First-principles data

formula & symmetry & system & measured & method & remark & cell volume per atom [A^3/atom] \\
\hline
BaCdO2 & R-3m, no. 166 & - & BaCdO2 (Pnma): volume 16.86 Å³/atom (diffraction) & DFT (r2SCAN) & - & 16.6 \\
CoNi2Ga3 & P4/mmm, no. 123 & under an applied pressure of 6 GPa & - & DFT-PBEsol & - & 11.4 \\
ScCuSi & P63/mmc, no. 194 & -1.6% (0001) biaxial strain & - & hybrid DFT (HSE06) & - & 15.8 \\
LaRhAl4Si2 & P4/mmm, no. 123 & - & - & PET-OMat-S (machine-learned potential) & - & 18.4 \\
Mg3ZnO4 & Pmm2, no. 25 & under an applied pressure of 4 GPa & - & DFT (r2SCAN) & - & 10.8 \\
Rb2HgGeSe4 & I-42m & -1.5% biaxial strain in the (100) plane & - & PBEsol+D3(BJ) & - & 26.5 \\
4H-SnS2 & P63mc, no. 186 & - & - & PET-OMAD-S+D3(BJ) (machine-learned potential) & doubtful: it relaxed to a cell whose proportions differ from the given one's by over 8% & 21.1 \\
In3PBi2 & P3m1 & - & - & PET-MAD-S 1.6 (machine-learned potential) & - & 33.9 \\
BaSrCoPdN & Imma, no. 74 & - & - & hybrid DFT (HSE06) & - & 21.5 \\
3C-GaP & - & - & volume 20.24 Å³/atom (diffraction) & hybrid DFT (HSE06) & - & 20.4 \\
Sr2ZnPbTe4 & P2/m, no. 10 & - & - & DFT (r2SCAN) & - & 33.7 \\
Cd2Hg2ZnS5 & I-4m2 & - & - & MACE-MPA-0 (machine-learned potential) & - & 25.3 \\
hexagonal ZnTe & P63mc, no. 186 & +0.75% strain applied along the [11-20] axis & unstrained ZnTe (P63mc): volume 27.59 Å³/atom (diffraction) & DFT (LDA) & - & 26.8 \\
MnSn2 & I4/mcm & - & volume 20.13 Å³/atom (diffraction) & DFT (r2SCAN) & doubtful: the k-mesh, or the interpolation on it, may be too coarse & 21.0 \\
Mg3N2 & P63/mmc, no. 194 & -2.25% (0001) biaxial strain & - & DFT (LDA) & - & 11.8 \\
Mo3S3Se2Te & Cm, no. 8 & -1.5% (001) biaxial strain & - & rVV10 & - & 20.4 \\
Ba2RuRhGe2 & P-4m2, no. 115 & - & - & BEEF-vdW & - & 27.7 \\
Sr2Ag2AsPO8 & Amm2, no. 38 & - & - & Hartree-Fock & - & 15.5 \\
BaHN & I4mm & - & - & DFT-PBEsol & - & 16.8 \\
HfIrCu & Cmcm, no. 63 & -2.25% (010) biaxial strain & - & PET-MAD-S 1.6 (machine-learned potential) & - & 15.8 \\
Pd7Zn & I4/mmm & - & - & DFT-PBEsol & - & 14.4 \\
InGaS2Se & Cmc21, no. 36 & - & - & r²SCAN+D3(BJ) & - & 23.3 \\
Ag2ZnSnS4 & Pc & +1.5% biaxial strain in the (001) plane & - & N12 & - & 22.9 \\
Al2AsBi & R3m, no. 160 & - & - & DFT-PBEsol & - & 27.2 \\